Simulation summary

## SF$_{2}$ (P2$_{1}$)
CCSD(T) on pairs of molecules (with Hartree-Fock, MP2 and D4 for the rest) results
lattice energy at the CCSD(T) level: 18.9 kJ mol⁻¹

## SrCrP (P4/nmm)
r²SCAN+rVV10 results
atomic volume: 24 Å³ per atom

## SnCrCa$_{2}$O$_{6}$ (P2$_{1}$/c)
PBE results
magnetic moment per atom: 0.2 μB per atom

## AlRbF$_{4}$ (P4/mbm)
HSE06 results
calculated bandgap energy: 9.5 eV

## BiAcTe (Pnma)
r2SCAN results
calculated density: 8.66 g/cm³
energy above the convex hull of competing phases: 39 meV/atom
cohesive energy (E$_{coh}$): 4.08 eV/atom

## BeCa$_{2}$Si$_{2}$ (Cmcm)
r2SCAN results
atomic volume: 21 Å³ per atom

## cubic Li$_{3}$Sb
HSEsol results
atomic volume: 17 Å³ per atom
experiment: volume = 17.64 Å³/atom (diffraction)

## Ti$_{6}$O$_{11}$ (Pm)
r²SCAN+U results
ΔE$_{f}$: -3.2 eV/atom
experiment: Ti6O11 (P-1): formation enthalpy = -5248.1 kJ/mol (298 K)

## Au$_{3}$Ba$_{2}$Ra$_{4}$As$_{3}$ (P$\bar{3}$m1)
HSE06 results
calculated direct gap E$_{g}$^dir: 1.08 eV

## erbium rhodium boride ErRh3B2 (P6/mmm)
PBE results
bulk elastic modulus: 215 GPa

## UOCl$_{3}$ (P4$_{2}$/mnm)
r²SCAN+rVV10 results
calculated density: 4.63 g/cm³
energy above the convex hull of competing phases: -1 meV/atom
cohesive energy (E$_{coh}$): 4.99 eV/atom

## Rh$_{2}$Ca (Fd$\bar{3}$m), element: H
r2SCAN results
average binding energy of inserted H: 0.38 eV

## MgCuSn (F-43m)
r2SCAN results
calculated density: 5.82 g/cm³
energy above the convex hull of competing phases: -33 meV/atom
cohesive energy (E$_{coh}$): 3.14 eV/atom
density of states at the Fermi energy: 0.33 per eV per atom

## 2H-GaP
HSE06 results
atomic volume: 20 Å³ per atom
experiment: GaP (F-43m): volume = 20.24 Å³/atom (diffraction)

## CrSeI (F-43m)
r2SCAN results
magnetic moment per atom: 1.0 μB per atom

## HgBi$_{2}$F$_{8}$ (C2/m)
PBEsol results
magnetic moment per atom: 0.0 μB per atom

## 1T-MnO$_{2}$, transition: Curie
r²SCAN+U fit to orders results
Curie-Weiss temperature from energy mapping: 150 K
magnon bandwidth from energy mapping: 42 meV
spin-wave stiffness constant from a fit to the energies of magnetic configurations: 14 meV Å²
experiment: MnO2 (phase not stated): Curie-Weiss temperature = -480 K

## Ni4MnO5 (R-3m)
HSE06 results
ΔE$_{f}$: -1.6 eV/atom

## Li$_{10}$O$_{3}$I$_{4}$ (C2/m)
PBE results
atomic volume: 18 Å³ per atom

## MoCuO$_{4}$ (P4$_{2}$/m)
r2SCAN results
calculated density: 2.71 g/cm³
energy above the convex hull of competing phases: 70 meV/atom
cohesive energy (E$_{coh}$): 5.06 eV/atom

## LiHfOsSb (F-43m)
r2SCAN results
ΔE$_{f}$: -0.5 eV/atom

## CoFeAs (Pnma)
PBE results
calculated density: 8.50 g/cm³
cohesive energy (E$_{coh}$): 4.43 eV/atom
density of states at the Fermi energy: 0.39 per eV per atom

## rhombohedral FeF3 (R-3c)
DFT (HSE06) results
HSE06 band gap before the G0W0 quasiparticle correction: 5.44 eV

## HgTl (Pm-3m)
r2SCAN results
magnetic moment per atom: 0.0 μB per atom